Simulation summary

- ordered ZnS0.6Se0.4 (space group No. 160), under an applied pressure of 2 GPa: DFT (PBE) theoretical minimum direct energy gap 1.696 eV
- Li3VO4 (space group Pmn21): HSE06 hybrid DFT theoretical minimum direct energy gap 5.770 eV [measured: optical gap 3.87 eV (single crystal, UV-visible transmission edge)]
- cubic diamond (C), +4.5% uniaxial deformation along [001]: PBEsol0 theoretical minimum direct energy gap 7.224 eV [measured: unstrained C (diamond, Fd-3m): smallest direct gap 7.3 eV]
- K2FeO3 (space group No. 63): vdW-DF2 theoretical minimum direct energy gap 0.625 eV
- La4N2Te3 (space group No. 58): vdW-DF-cx theoretical minimum direct energy gap 0.600 eV
- CsRbFCl (space group No. 99), +1.5% uniaxial deformation along [110]: HSE06@PBE theoretical minimum direct energy gap 6.249 eV
- ordered WS0.5Se1.5 (space group No. 187), -3% uniaxial deformation along [11-20]: DFT-LDA theoretical minimum direct energy gap 1.218 eV
- CdF2 (space group No. 136): GW (G0W0 from PBE) theoretical minimum direct energy gap 5.527 eV [measured: CdF2 (Fm-3m): smallest direct gap 8.4 eV]
- rutile MgF2 (space group No. 136), biaxially strained by +3% in the (001) plane: GW (G0W0 from PBE) theoretical minimum direct energy gap 10.90 eV [measured: unstrained MgF2 (P42/mnm): band gap 12.0 eV]
- tetragonal HfO2, +2% uniaxial deformation along [001]: GW (G0W0 from PBE) theoretical minimum direct energy gap 6.196 eV [measured: unstrained HfO2 (monoclinic, P21/c): smallest direct gap 5.61 eV (powder, 300 K, diffuse reflectance)]
- MgZn7O8 (space group Pm): SCAN theoretical minimum direct energy gap 1.407 eV
- ordered Ta0.5Nb0.5VO5 (space group No. 6), biaxially strained by +1% in the (100) plane: WC theoretical minimum direct energy gap 1.693 eV
- ordered In0.5Ga0.5As (space group No. 156): r2SCAN meta-GGA (remark: doubtful: the gap is so narrow that the bands may be crossed or inverted) theoretical minimum direct energy gap 0.090 eV [measured: In0.5Ga0.5As (alloy, F-43m): band gap 0.81 eV]
- InGa2Al3N6 (space group No. 8), +6.75% [010]/[100] shear strain: GLLB-SC theoretical minimum direct energy gap 3.264 eV
- TiO2 (space group No. 62), biaxially strained by -3% in the (001) plane: GFN1-xTB (tight binding) (remark: doubtful: it relaxed to a cell whose proportions differ from the given one's by over 8%) theoretical minimum direct energy gap 2.447 eV [measured: unstrained TiO2 (anatase, I41/amd): smallest direct gap 3.98 eV (experiment quoted from earlier work)]
- AgGaSSe (space group No. 9): PBEsol0 theoretical minimum direct energy gap 2.340 eV [measured: AgGaSSe (alloy, I-42d): band gap 2.33 eV (nanostructure, UV-vis absorption edge extrapolation)]
- HfSnO4 (space group Pnc2): DFT (PBE) theoretical minimum direct energy gap 2.983 eV
- BiAlO3 (space group No. 160), +1.5% uniaxial deformation along [11-20]: AM05 theoretical minimum direct energy gap 2.880 eV
- zinc blende CdTe: B3LYP+D3(BJ) theoretical minimum direct energy gap 1.888 eV [measured: band gap 1.44 eV (298 K)]
- MgZn2O3 (space group No. 36): DFT (PBE) theoretical minimum direct energy gap 1.355 eV [measured: MgZn2O3 (alloy, P63mc): band gap 3.99 eV (film, optical transmission)]
- Zr2SnTiO8 (space group I-42m): HSEsol theoretical minimum direct energy gap 3.566 eV
- Cu2Al2SbPCl2 (space group No. 5), biaxially strained by -0.8% in the (100) plane: DFT (PBE) theoretical minimum direct energy gap 1.528 eV
- TiS2, 2D form: HSEsol theoretical minimum direct energy gap 1.031 eV
- marcasite-type FeP2, biaxially strained by +4.5% in the (001) plane: DFT (PBEsol) theoretical minimum direct energy gap 0.612 eV
- ordered GaP0.5As0.5 (space group No. 8): DFT (PBE) theoretical minimum direct energy gap 0.806 eV [measured: GaP0.5As0.5 (alloy, F-43m): smallest direct gap 2.04 eV (polycrystal, 1e+17 carriers per cm³, 300 K, electroreflectance)]
- ordered Mg0.25Cd0.25Zn0.5O (space group No. 156): WC theoretical minimum direct energy gap 0.514 eV
- ordered MnHf0.5Ti0.5O3 (space group No. 146): DFT (PBE) theoretical minimum direct energy gap 0.897 eV
- InGaAlAs3 (space group No. 156): HSE06 hybrid DFT theoretical minimum direct energy gap 1.006 eV
- Y2Sc2InGa2N7 (space group No. 44), +2% (010) biaxial strain, out-of-plane dimension fixed: DFT (PBEsol) theoretical minimum direct energy gap 1.030 eV
- ordered Sn0.125Si0.875 (space group No. 38), +2% (001) biaxial strain, out-of-plane dimension fixed: PBEsol0 theoretical minimum direct energy gap 1.637 eV
- anti-CdCl2-type Cs2O (space group R-3m): HSE06@PBE theoretical minimum direct energy gap 2.949 eV [measured: smallest direct gap 2.2 eV (powder, 4.2 K, optical absorption)]
- w-BN (space group No. 186), biaxially strained by -2% in the (11-20) plane: GW (G0W0 from LDA) theoretical minimum direct energy gap 10.33 eV [measured: BN (hexagonal (h-BN), P63/mmc): smallest direct gap 6.4 eV (film, 300 K, photocurrent spectroscopy)]